Simulation summary

r2SCAN+D3(BJ) run on Mo2 S8 Sn1 V1 in Imm2 finished: volume = 19 Å³ per atom
rev-vdW-DF2 run on I1 Sb1 Zn1 in P21/m finished: volume = 34 Å³ per atom
PBEsol run on A15 Nb3Au finished: volume = 17 Å³ per atom; vs experiment: volume 17.56 Å³/atom (diffraction)
PBEsol run on ScNi5 in Cmmm finished: volume = 12 Å³ per atom; vs experiment: ScNi5 (P6/mmm): volume 12.34 Å³/atom (diffraction)
r2SCAN+D3(BJ)-ATM run on Rh2 Sn3 in P63/mmc finished: volume = 20 Å³ per atom
PBEsol run on Si1 Ta1 Ti1 in P4/mbm finished: volume = 15 Å³ per atom
MACE-MPA-0 (machine-learned potential) run on NiAs-type barium monoxide finished: volume = 22 Å³ per atom
MACE-MPA-0 (machine-learned potential) run on SrMo6S8 in R-3 finished: volume = 19 Å³ per atom; vs experiment: volume 18.81 Å³/atom (diffraction)
PET-MAD-S 1.6 (machine-learned potential) run on As3 Ba8 H4 Sb1 in I4mm finished: volume = 30 Å³ per atom
r2SCAN run on Cd2 Co6 Si3 Zn1 in Cmmm finished: volume = 12 Å³ per atom
r2SCAN+D3(BJ) run on Al1 B1 Ga1 Sb3 in Cm finished: volume = 25 Å³ per atom
PBEsol run on Al1 O3 Ti1 in Pnma finished: volume = 9 Å³ per atom
r2SCANh run on Ag1 Cl6 Fr1 K1 Sc1 in F-43m finished: volume = 28 Å³ per atom
PBEsol run on In1 N2 Sc1 in P3m1 finished: volume = 15 Å³ per atom
PBEsol run on Pb2SeTe in P2/m finished: volume = 31 Å³ per atom
PBEsol run on NaOsO3 in Pnma finished: volume = 11 Å³ per atom